Computed values

DFT (PBEsol) predicts that monoclinic Al3Ga2As4Sb in Cm, monoclinic has a cell parameter a of 7.078 Å, a b-axis length of 4.087 Å and a cell parameter along the c axis of 16.86 Å.
AM05 gives tetragonal NbAs (niobium arsenide) in I4_1md, tetragonal (remark: doubtful: it includes the strain energy of another functional's geometry) a ΔH_f of -0.8 eV atom⁻¹.
SevenNet-0 (machine-learned potential) predicts that the neutral sulfur vacancy (V_S) (next to 1 Cd and 3 Hg) in rhombohedral ordered Cd0.5Hg0.5S in R3m, rhombohedral (28-atom cell, from the pure elements) has a formation energy E_f of 1.5 eV.
DFT (PBE) predicts that the (001) surface of rock-salt YAs in Fm-3m (11.7 Å film) has a density of states within about 0.2 eV of the Fermi energy of 0.085 states/eV per atom.
PBE+D3(BJ) gives a sheet of TiCrI6 in R3 (3 layers) a cleaving energy of 0.3 J/m².
DFT (PBE) predicts that triclinic Sn3HfGe2Si2O16 in P1, triclinic has a CBM effective mass of 0.58 m_e.
DFT-LDA gives a sheet of monoclinic Ga3Se2S in Cm, monoclinic (2 layers) a CBM effective mass of 0.15 m_e.
r2SCAN meta-GGA gives a sheet of GeHfO3 a CBM depth below vacuum of 2.9 eV.
PBE+D3(BJ) predicts that a sheet of rhombohedral BiSbI6 in R3, rhombohedral (1 layer) has a cleaving energy of 0.2 J/m².
DFT (PBEsol) gives Mn substituting for W in TiWN2 in P-6m2 (1 in 9) a density of states within about 0.4 eV of the Fermi energy of 0.321 states/eV per atom, a near-E_F spin polarization of 19.58 %, a total spin magnetic moment of the cell of 2.078 μ_B and a largest single-site spin moment (m_max) of 2.342 μ_B.
DFT (PBEsol) gives the (110) surface of Heusler Co2FeGe in Fm-3m (4.0 Å film) a density of states within about 0.2 eV of the Fermi energy of 0.888 states/eV per atom, a near-E_F spin polarization of -41.90 % and a largest single-site spin moment (m_max) of 2.864 μ_B.
DFT (PBE) predicts that an orthorhombic CoFeAs2(010) slab in Pmn2_1, orthorhombic (10.4 Å film) (remark: doubtful) has an E_vac − E_F of 4.7 eV.
MACE-MPA-0 (machine-learned potential) gives Mg2ZnO3 in Cmc21 a ΔH_f of -2.4 eV atom⁻¹.
HSE06@PBE predicts that neutral magnesium on the zinc site (Mg_Zn) in monoclinic ordered Mg0.6Zn0.4O in C2/m, monoclinic (30-atom cell) has a computed widest band gap in the vicinity of the Fermi level of 4.681 eV and a computed E_LUMO − E_HOMO of 4.681 eV.
PET-OMat-S (machine-learned potential) gives Pd3IrPt2Ge3 in Pm an average volume per atom of 16 Å3/atom.
DFT (PBEsol) gives the (010) surface of NbPt2 in Immm (8.0 Å film) an E_vac − E_F of 4.4 eV.
DFT (PBE) predicts that hexagonal Ba2RbPCl2 in P-6m2, hexagonal (remark: doubtful) has a hole effective mass (harmonic mean over directions) of 5.052 m_e.
DFT (PBEsol) predicts that a trigonal ordered In0.5Ga0.5As(11-20) slab in P3m1, trigonal (6.3 Å film) (remark: doubtful: it includes the strain energy of another functional's geometry) has an E_surf of 0.5 J/m².
vdW-DF predicts that the (001) surface of FeCoNi in P2/m (18.2 Å film) has a computed electronic band gap of 0.0 eV.
TPSS gives a gallium-on-aluminum substitution (Ga_Al) in tetragonal Al2Ni in I4/mmm, tetragonal (1 in 18) a density of states within about 0.4 eV of the Fermi energy of 0.278 states/eV per atom.
DFT (PBEsol) gives CdMg3O4 in Amm2 a ΔH_f of -2.2 eV atom⁻¹.
DFT (PBEsol) predicts that CsCl-type CsBr in Pm-3m has a cell parameter a of 4.242 Å, a D_calc of 4.631 g cm⁻³, an average nearest-neighbor distance of 3.673 Å and a mean bond length at the Br site for 8-fold coordination of 3.673 Å. Experimentally, it has a = 4.287 Å (single crystal) and a density of 4.438 g/cm³ (CsCl type).
PET-OMat-S (machine-learned potential) gives Zr3Sn3N8 in R-3m a ΔH_f of -0.7 eV atom⁻¹.
B3LYP predicts that orthorhombic LaCrO3 (lanthanum chromite) in Pnma, orthorhombic (remark: not the ground state) has a computed widest band gap in the vicinity of the Fermi level of 3.694 eV, a computed E_LUMO − E_HOMO of 3.694 eV and a largest single-site spin moment (m_max) of 2.753 μ_B. In experiments on it, the band gap is 3.21 eV (powder) and the ordered moment is 2.8 μB (powder, for Cr, neutron diffraction).